First-principles data

Compound; Symmetry; Functional; Atomic volume [Å3/atom]; experimental value
Cu₂LiSi; Fm3̄m; WC; 12; volume = 12.04 Å³/atom (diffraction)